Simulation summary

compound	space group	case	method	result	experiment
Cs2MoSe4	Pnma	-	r2SCAN+rVV10	−ΔE$_{rxn}$ for O$_2$ uptake 4.65 eV per molecule; O$_2$ uptake by weight in the first reaction step 4.0 %	-
TlZnCl3	Cmcm	-	DD-r2SCANH with spin-orbit coupling	smallest vertical gap relative to the band gap E$_g$, both from DD-r2SCANH 0.42 eV	-
SrReO3	Imma	-	BEEF-vdW	ρ$_{calc}$ 8.29 g/cm³	-
hexagonal Na1 P1 Sn1	P6$_3$mc	-	DFT-HSE06	calculated energy band gap 1.04 eV	band gap 0.95 eV (powder, diffuse reflectance)
tetragonal C2 Co1 Sc1	P4/nmm	-	r2SCAN+rVV10	formation energy per atom -0.37 eV/atom	-
KB3F9(BF4)	R3	-	DFT-HSE06	calculated energy band gap 9.53 eV	-
tetragonal Be1 Eu1 O4 Si1	I$\bar{4}$	-	r2SCAN+rVV10	formation energy per atom -3.18 eV/atom	-
tetragonal Cl4 Hg1 Tl2	P4/mmm	-	DFT-HSE06	calculated energy band gap 2.53 eV	-
Sn2P2S6	P1	-	r2SCAN+rVV10	E$_{hull}$ (compound itself excluded from the hull) 14 meV/atom	-
rock-salt SnAs	Fm-3m	-	DFT-r2SCAN	ρ$_{calc}$ 6.76 g/cm³; atomization energy per atom 3.09 eV/atom; DOS at the Fermi level 0.316 per eV per atom	-
tetragonal Al1 O4 V2	I4$_1$/amd	double counting: following, kelvin: 600	PBEsol+DMFT at 600 K, paramagnetic	PM-state E$_{gap}$ (DMFT) 0.0 eV; DMFT mass enhancement 5.9; DMFT-calculated electronic heat capacity coefficient per f.u. 79.8 mJ/(mol K²); largest long-time local moment (z component, paramagnetic DMFT) 2.2 μB; largest DMFT instantaneous on-site magnetic moment (z component) 2.48 μB	-
HfSeS	R3m	-	DFT-r2SCAN	formation energy per atom -1.67 eV/atom	-
Ta4MnB5	Cmcm	double counting: fixed, kelvin: 600	PBEsol+DMFT at 600 K with a fixed double counting, paramagnetic	PM-state E$_{gap}$ (DMFT) 0.0 eV; largest long-time local moment (z component, paramagnetic DMFT) 1.8 μB; largest DMFT instantaneous on-site magnetic moment (z component) 2.56 μB	-
CoMn2Br6	Pnnm	-	a study of an altermagnet's splitting in HSE06 (with r2SCAN+U's k-mesh correction)	mean AM spin splitting at the HSE06 level 0.055 eV	-
tetragonal Pb3 Pt1 Sr1	I4mm	-	DFT-r2SCAN	total magnetic moment per atom 0.00 μ_B/atom	-
monoclinic Cl3 O10 P5	Cm	-	r2SCAN+D4	average volume per atom 17.7 Å³/atom	-